DFT results

A15 Ti$_{3}$Sb
functional: DFT (PBE)
E$_{f}$: -0.4 eV per atom

GeSiC2 (P-4m2)
functional: DFT (PBEsol)
E$_{f}$: 0.1 eV per atom

tetragonal ZrTaCN (P4/mmm)
functional: MACE-MPA-0 (machine-learned potential)
E$_{f}$: -1.0 eV per atom

AlScIn2N4 (I-4m2)
functional: DFT (PBEsol)
E$_{f}$: -0.7 eV per atom

cubic Lu$_{3}$TiH$_{8}$ (Pm$\bar{3}$m)
functional: DFT (PBE)
E$_{f}$: -0.6 eV per atom

hexagonal PdCu$_{2}$Sn (P$\bar{6}$m2)
functional: PET-OMat-S (machine-learned potential)
E$_{f}$: 0.0 eV per atom

tetragonal RhCuAl$_{2}$ (P4/mmm)
functional: DFT (PBEsol)
E$_{f}$: -0.7 eV per atom

cubic Ba$_{3}$SrCl$_{8}$ (Pm$\bar{3}$m)
functional: DFT (PBE)
E$_{f}$: -2.8 eV per atom

tetragonal copper niobium sulfide (I$\bar{4}$2m)
functional: optB88-vdW
remark: doubtful: it includes the strain energy of another functional's geometry
E$_{f}$: -0.6 eV per atom

Li2CN2 (I4/mmm)
functional: DFT (PBEsol)
E$_{f}$: -0.7 eV per atom

rhombohedral MgGeSe$_{3}$ (R$\bar{3}$)
functional: DFT (LDA)
E$_{f}$: -0.5 eV per atom

MgBeSe2 (P3m1)
functional: DFT (PBEsol)
E$_{f}$: -0.9 eV per atom

tetragonal HgZn$_{2}$SSe$_{2}$ (I$\bar{4}$m2)
functional: DFT (PBEsol)
E$_{f}$: -0.5 eV per atom

rock-salt calcium sulfide (Fm$\bar{3}$m)
functional: PBE+D3(BJ)
E$_{f}$: -2.4 eV per atom
measured: formation enthalpy = -2.385 eV/atom (298 K)

InAl2P2As (I-4m2)
functional: DFT (PBEsol)
E$_{f}$: -0.4 eV per atom

trigonal NbRe$_{2}$ (P$\bar{3}$m1)
functional: DFT (LDA)
E$_{f}$: 0.0 eV per atom

tetragonal WMoC (I$\bar{4}$m2)
functional: DFT (PBEsol)
E$_{f}$: -0.1 eV per atom

monoclinic B$_{2}$PN (Cm)
functional: DFT (PBE)
remark: doubtful: it includes the strain energy of another functional's geometry
E$_{f}$: -0.3 eV per atom

tetragonal TiMo$_{2}$ (I4/mmm)
functional: DFT (PBEsol)
E$_{f}$: -0.2 eV per atom

3C-SiC (F-43m)
functional: DFT (PBEsol)
E$_{f}$: -0.3 eV per atom
measured: formation enthalpy = -62.7 kJ/mol (3C, 298 K)

PdAsS (P213)
functional: DFT (PBEsol)
E$_{f}$: -0.4 eV per atom

tetragonal CaNi$_{2}$Si$_{2}$ (I4/mmm)
functional: MS2
remark: doubtful: it includes the strain energy of another functional's geometry
E$_{f}$: -0.5 eV per atom

cubic TaWTiRu (F$\bar{4}$3m)
functional: DFT (r2SCAN)
E$_{f}$: -0.1 eV per atom

trigonal AlNi (P$\bar{3}$m1)
functional: PET-OMat-S (machine-learned potential)
E$_{f}$: -0.2 eV per atom
measured: AlNi (Pm-3m): formation enthalpy = -120 kJ/mol, or -0.64 eV/atom (thermochemical measurement)